Task: estimate the r2SCAN meta-GGA result for the titanium lead carbide Ti3PbC2 in P63/mmc.
Answer: shortest Ti–C distance 2.09 Å and shortest Ti–Pb distance 3.04 Å

Task: estimate the r2SCAN meta-GGA result for the lanthanum copper gold germanide La2Cu3AuGe4 in P-4m2.
Answer: enthalpy of formation -0.59 eV/atom

Task: estimate the r2SCAN+U result for AgCoPdO4 in Imma.
Answer: ⟨q_Bader⟩(Ag) 0.77 e, ⟨q_Bader⟩(Co) 1.50 e, ⟨q_Bader⟩(Pd) 1.39 e and ⟨q_Bader⟩(O) -0.92 e

Q: What does r2SCAN meta-GGA give for intermetallic PtAl in C2/m?
A: The ε′(633 nm) is 8.7 and the optical dielectric constant (imaginary part, 633 nm) is 16.

Q: What does r2SCAN meta-GGA give for Bi4NbO8Br in Pbcn?
A: The cell volume per atom is 16.2 Å3/atom.

Task: estimate the r2SCAN meta-GGA result for the cesium thorium molybdenum oxide Cs4ThMo4O16 in P2/c.
Answer: cell volume per atom 19.4 Å3/atom
In the lab, it shows a volume of 19.25 Å³/atom (293 K, diffraction).

Task: estimate the r2SCAN meta-GGA result for intermetallic Ca5Mg in P4/mmm (remark: metallic, and in good metals electrons carry most of the heat).
Answer: electronic contribution to the thermal conductivity at 300 K (Wiedemann–Franz law) 60 W/m·K, Pugh's ratio B/G 1.94, longitudinal sound velocity v_L 4.61 km s⁻¹, transverse sound velocity 2.55 km s⁻¹, average acoustic velocity 2.84 km s⁻¹, T_Debye 248 K and minimum lattice thermal conductivity κ_min 0.47 W/m·K

Task: estimate the r2SCAN meta-GGA result for Ca1 Cu1 O7 P2 in P-1.
Answer: effective electron mass m*_e (∥ [110]) 9.7 mₑ and effective mass m_n* for electrons 4° away from [1−10] 24 mₑ

Task: estimate the r2SCAN+U result for Ni1 O6 Sn1 Te1 in P-31c.
Answer: average Bader volume of Ni 9.7 Å³, average Bader volume of Sn 9.9 Å³, average Bader volume of Te 8.5 Å³ and average Bader volume of O 12.5 Å³

Q: What does HSE06 hybrid DFT give for the yttrium cobalt fluoride YCoF7 in P21/c?
A: The calculated band gap is 3.55 eV.

Q: What does r2SCAN+rVV10 give for the sodium lead cerium sulfide NaPb2CeS4 in P2/m?
A: The cell volume per atom is 25.3 Å3/atom.

Q: What does r2SCAN meta-GGA give for the protactinium vanadium oxide PaVO5 in C2/c?
A: The conduction-band density-of-states effective mass is 8.8 mₑ, the electron effective density of states (Nc) at 300 K is 6.6e+20 cm⁻³, the E_CB2 − E_CB1 is 0.00 eV, the hole effective mass m_h* is 2.6 mₑ, the valence-band density-of-states effective mass is 4.7 mₑ and the valence band effective density of states N_v at 300 K is 2.6e+20 cm⁻³.

Q: What does r2SCAN+SOC give for the lithium strontium zinc phosphide Li2Sr3Zn2P4 in P-3m1?
A: The r²SCAN energy gap with spin-orbit interaction is 0.72 eV.

Task: estimate the r2SCAN+rVV10 result for C20H16MnN6O10 in P-1.
Answer: modulus of rigidity 9.2 GPa, elastic modulus (E) 23.9 GPa, Poisson's ratio 0.30, crystal density 1.87 g/cc, hydrostatic bulk modulus 16.1 GPa and universal anisotropy factor A_U 11

Q: What does r2SCAN+rVV10 give for As1 Ba2 Pd2 Sb1 in P-6m2 (remark: metallic, and in good metals electrons carry most of the heat)?
A: The Pugh's ratio B/G is 2.52, the longitudinal sound velocity v_L is 3.73 km s⁻¹, the transverse sound velocity is 1.90 km s⁻¹, the average acoustic velocity is 2.13 km s⁻¹, the T_Debye is 209 K and the minimum lattice thermal conductivity κ_min is 0.46 W/m·K.

Q: What does r2SCAN meta-GGA give for Hf1 P1 Sc1 Te1 in R3m?
A: The plasma frequency ω_p is 1.05 eV, the square root of the mean-square Fermi velocity is 2.84 ×10⁵ m/s, the resistivity–mean free path product (ρλ) is 136 ×10⁻¹⁶ Ω m², the lowest Drude plasma frequency is 0.81 eV, the maximum plasma energy ħω_p is 1.15 eV and the resistivity–mean free path product along the best axis is 115 ×10⁻¹⁶ Ω m².